{"compound": "Li₂Ta₂SeTe₃", "space_group": "P3m1, No. 156", "method": "WC", "average electron effective mass [mₑ]": 0.42}
{"compound": "BaInP", "space_group": "P6₃/mmc, No. 194", "method": "HSE06", "calculated bandgap energy [eV]": 0.00}
{"compound": "LiCu₃", "space_group": "Pm3̄m, No. 221", "system": "keeping the AuCu₃ lattice", "method": "HSE06", "calculated bandgap energy [eV]": 0.00}
{"compound": "C3Si", "space_group": "Pmma", "system": "+3% biaxial strain in the (001) plane", "method": "r²SCAN", "mean atomic volume [Å3/atom]": 8.4}
{"compound": "FeCo4Sn", "space_group": "C2/m", "method": "MACE-MPA-0 (machine-learned potential)", "lowest Γ-point phonon frequency excluding acoustic modes (imaginary reported as negative) [cm⁻¹]": 111.2}
{"compound": "C4H12Cl2PtS2", "space_group": "P21/c", "system": "at 1 GPa", "method": "rVV10", "mean atomic volume [Å3/atom]": 10.7}
{"compound": "Ti₂TaVGe₂", "space_group": "Immm, No. 71", "method": "GGA-PBEsol", "θ_D from the mean sound velocity [K]": 395.2}
{"compound": "Co6Pt2SiGe3", "space_group": "P3m1", "method": "LDA", "remark": "doubtful: it includes the strain energy of another functional's geometry", "E_f [eV per atom]": -0.27}
{"compound": "Ta4RhSn", "space_group": "I422", "method": "MACE-MPA-0 (machine-learned potential)", "mean atomic volume [Å3/atom]": 18.6}
{"compound": "CsIn₄I₅", "space_group": "R3̄m, No. 166", "method": "WC", "calculated bandgap energy [eV]": 1.12}
{"compound": "NpOSe", "space_group": "P4/nmm, No. 129", "system": "+0.8% uniaxial strain parallel to [100]", "method": "r²SCAN", "remark": "doubtful: the cells may be in different spin or electronic states, so their differences needn't come from the stated change", "total magnetic moment per atom [μ_B/atom]": 1.00}
{"compound": "Hf₃Pt₂NiGe₃", "space_group": "P3m1, No. 156", "method": "PET-OMat-S+D3(BJ) (machine-learned potential)", "remark": "without LO-TO splitting", "highest Γ-point phonon frequency [cm⁻¹]": 255}
{"compound": "rock-salt TaC", "space_group": "Fm3̄m, No. 225", "system": "-2.4% (111) biaxial strain", "method": "HSE06", "mean atomic volume [Å3/atom]": 10.7, "expt.": "unstrained TaC (Fm-3m): volume 11.04 Å³/atom (diffraction)"}
{"compound": "α-N", "space_group": "Pa3̄, No. 205", "system": "+0.75% [001]/[110] shear strain", "method": "rev-vdW-DF2", "remark": "doubtful", "hole effective mass m_h* harmonically averaged over directions [mₑ]": 7.398}
{"compound": "Pt₇Pd₂", "space_group": "P3̄1m, No. 162", "method": "r²SCAN", "near-Fermi-level density of states (DOS, window half-width ≈ 0.2 eV) [states/eV per atom]": 1.775}
{"compound": "Ti₃Mo₄", "space_group": "I4/mmm, No. 139", "system": "+0.8% (001) biaxial strain", "method": "PET-MAD-S 1.6 (machine-learned potential)", "strain energy [meV per atom]": 1.578, "mean in-plane stress (negative in compression) [GPa]": 1.915}
{"compound": "Co₃Ni₂Si₅", "space_group": "P4/mmm, No. 123", "method": "PET-OMat-S (machine-learned potential)", "lowest Γ-point phonon frequency excluding acoustic modes (imaginary reported as negative) [cm⁻¹]": 65.68}
{"compound": "CsPuCO₅", "space_group": "P6₃/mmc, No. 194", "method": "LDA+U", "mean atomic volume [Å3/atom]": 15.5}
{"compound": "La₄Ni₈AgHgSb₆", "space_group": "I4̄2m, No. 121", "method": "SevenNet-0 (machine-learned potential)", "E_f [eV per atom]": -0.61}
{"compound": "PdTeO₃", "space_group": "P2₁/m, No. 11", "method": "rev-vdW-DF2", "bulk modulus B [GPa]": 44}
{"compound": "Cs₂AuBi", "space_group": "Cmcm, No. 63", "system": "-3% (100) biaxial strain", "method": "HSE06", "mean atomic volume [Å3/atom]": 43.4}
{"compound": "RuPtCuAl", "space_group": "F-43m", "method": "rVV10", "⟨v_F⟩ [10⁵ m/s]": 2.580}
{"compound": "Ta₂SnO₆", "space_group": "C2/c, No. 15", "system": "+1% uniaxial strain parallel to [010]", "method": "HSE06", "first-shell Ta bond distance (max.) [angstrom]": 2.144, "average strain perpendicular to the loading direction [%]": -0.339}
{"compound": "MgNiGa5", "space_group": "P4/mmm", "method": "r²SCAN", "remark": "without LO-TO splitting", "highest Γ-point phonon frequency [cm⁻¹]": 252}